DFT (r2SCAN) run on Nb4Ni [C2/m] finished: V/N = 16.5 Å³/atom
DD-RSH-CAM run on BaSe (barium selenide) [#160], lattice fixed to that of BaTe finished: calculated minimum direct energy gap = 3.434 eV [measured: unstrained BaSe (NaCl structure, Fm-3m): smallest direct gap 3.66 eV (2 K, at X)]
DFT (r2SCAN) run on intermetallic FeRh3Al2 [#123], +3% uniaxial deformation along [100], cell otherwise fixed finished: magnetic moment = 0.74 μ_B/atom
EAM (force field) run on Ag5Cu3 [P4/mmm], +1.5% uniaxial strain along [110], other dimensions held finished: lowest q = 0 optical phonon frequency ν_opt (minus sign if imaginary) = 48.81 cm^-1
ωB97X run on Li2TeIBr5 [#8], +2% uniaxial strain parallel to [100] finished: calculated minimum direct energy gap = 6.688 eV
DFT (PBEsol) run on Zn2SiO4-III [Pnma], +1.5% shear strain between [001] and [010] finished: elastic strain energy = 0.356 meV/atom, shear stress component = 0.606 GPa
DFT (PBEsol) run on KRbAuBr3F [#6] finished: V/N = 29.3 Å³/atom
DFT (PBEsol) run on PbCu2SiSe2Te2 [#5] finished: enthalpy of formation = -0.16 eV atom⁻¹
r2SCAN+D3(BJ) run on CsBiO2 (cesium bismuth oxide) [#15] finished: V/N = 23.8 Å³/atom
DFT (LDA) run on RbMgTlF4 [I4mm] (remark: doubtful: it includes the strain energy of another functional's geometry) finished: enthalpy of formation = -2.98 eV atom⁻¹
DFT (PBEsol) run on LaYRu2Co2B4 [#21], -0.75% uniaxial strain parallel to [100] finished: lowest q = 0 optical phonon frequency ν_opt (minus sign if imaginary) = 117.4 cm^-1
DFT (PBEsol) run on Sr2MgSb2 [Cmc21] finished: me* = 0.28 m0
MGGAC run on Zn2Ga3AlO8 (zinc gallium aluminum oxide) [#166], (0001)-plane biaxial strain: -1.5% finished: calculated electronic band gap = 3.92 eV
PET-OMat-S (machine-learned potential) run on ordered Cd0.25Zn0.75O [#166] finished: V/N = 11.0 Å³/atom
evGW@r2SCAN run on Ge2BiSbSe5 [#8], +0.5% uniaxial strain parallel to [100] finished: calculated electronic band gap = 0.32 eV
DFT (r2SCAN) run on intermetallic ZnNbPt2 [#123], lattice fixed to that of MgNbPt2 (remark: doubtful) finished: mean magnitude of the group velocity on the Fermi surface = 6.180 10⁵ m/s
DFT (r2SCAN) run on Mg2Si2PSb3 [#5] finished: hole effective mass mh* harmonically averaged over directions = 0.237 m0
HSEsol run on BaSrCuO2Se [#139], (001)-plane biaxial strain: +1.5% finished: V/N = 18.7 Å³/atom
DFT (PBEsol) run on Li2AuCoO4 (lithium gold cobalt oxide) [#6] finished: V/N = 11.5 Å³/atom
vdW-DF3-opt2 run on In5AlAs3Bi3 [P3m1] finished: calculated electronic band gap = 0.00 eV
N12-SX run on intermetallic MnOsAl [#129] finished: electronic DOS in a window of about ±0.2 eV centered on the Fermi energy = 0.389 states/eV per atom
DFT (LDA) run on intermetallic MoIr4Al3 [#123] finished: enthalpy of formation = -0.62 eV atom⁻¹
DFT (PBEsol) run on ordered Al0.25In0.75S [#221] finished: V/N = 20.7 Å³/atom
hybrid DFT (HSE06) run on intermetallic BaPtZn [#194] finished: lowest q = 0 optical phonon frequency ν_opt (minus sign if imaginary) = 48.61 cm^-1
DFT (r2SCAN) run on GaBAsSb [#25] (remark: without LO-TO splitting) finished: ω_max(Γ) = 567 cm^-1
hybrid DFT (HSE06) run on BaPt3Si2 (barium platinum silicide) [#191], lattice fixed to that of BaPt3Ge2 finished: calculated electronic band gap = 0.00 eV
r2SCAN+D4 run on Be2CuGaS4 (beryllium copper gallium sulfide) [#121] (remark: without LO-TO splitting) finished: ω_max(Γ) = 565 cm^-1
r2SCAN+rVV10 run on CsKPdI3Cl [#6] (remark: doubtful: it includes the strain energy of another functional's geometry) finished: enthalpy of formation = -1.38 eV atom⁻¹
rVV10 run on Sn3TeSe5 [#146] finished: V/N = 28.0 Å³/atom
PBEsol+D3(BJ) run on r-BS finished: calculated minimum direct energy gap = 3.025 eV
DFT (r2SCAN) run on intermetallic PtAuGa [#194] finished: electronic DOS in a window of about ±0.2 eV centered on the Fermi energy = 0.320 states/eV per atom
TASK run on Al4SiC4 [P63mc], +0.75% biaxial strain in the (0001) plane finished: calculated electronic band gap = 1.79 eV [measured: unstrained Al4SiC4 (hexagonal wurtzite-type Al4SiC4, P63mc): band gap 2.5 eV (phase modulated spectroscopic ellipsometry)]